Simulation summary

Crystal  Space group  System  lab value  Functional  Result
B₃Al₃N₄P₂  Cm, No. 8  -  -  GGA-PBEsol  average B-site bond length (first coordination sphere) 1.884 Å
BeHfSi  P6₃/mmc, No. 194  -  -  GGA-PBE  heat of formation -0.65 eV per atom
CdI2-type titanium(II) bromide  -  on the lattice of TiTe2  -  DFT-LDA  density of states N(E) averaged over approximately EF ± 0.2 eV 1.056 states/eV per atom; average Fermi velocity 2.466 10⁵ m/s
LiH₂OCl  Cmcm, No. 63  +1.5% biaxial strain in the (100) plane  unstrained LiH2OCl (Cmcm): volume 11.10 Å³/atom (diffraction)  PET-OMat-S (machine-learned potential)  cell volume per atom 11.5 Å³ per atom